First-principles data

| Compound | Symmetry | Case | Functional | Remark | Total magnetic moment per atom [μB/atom] | observed |
|---|---|---|---|---|---|---|
| monoclinic CaMnGeO5 | C2/c | - | PBE+U | - | 0.4 | - |
| Cr3Te4 | C2/m | spins ferromagnetic | HSE06 | - | 1.4 | Cr3Te4 (monoclinic, C2/m): saturation moment per atom 0.986 μB |
| hexagonal VZrSe4 | P-6m2 | - | LDA | - | 0.1 | - |
| orthorhombic Mn6GaAl | Cmmm | biaxially strained by +2.4% in the (001) plane, cell otherwise fixed | PBEsol | - | 0.4 | - |
| rocksalt HoAs | - | - | LDA | not the ground state | 2.0 | - |
| RuCoNi | P21/m | +1.5% biaxial strain in the (100) plane | SCAN | - | 0.9 | - |
| CrSb2 | Fdd2 | +3% biaxial strain in the (010) plane, other dimensions held | PBE | - | 0.0 | unstrained CrSb2 (I4/mcm): saturation moment per atom 0.4 μB (saturation moment) |
| tetragonal CrFeAl2Ge2 | P-4m2 | +1% isotropic strain within the (100) plane | TPSS | - | 0.5 | - |
| monoclinic Co2WMoO8 | P2 | -3.6% [100] uniaxial strain | HSE03 | - | 0.3 | - |
| trigonal IrRhCo2 | P3m1 | - | PBEsol | - | 0.8 | - |
| trigonal VSSe | P3m1 | +2% isotropic strain within the (0001) plane | PBE+D3(BJ) | - | 0.3 | - |
| orthorhombic VNbO4 | Cmmm | (110)-layered antiferromagnetic order | HSE03 | - | 0.0 | - |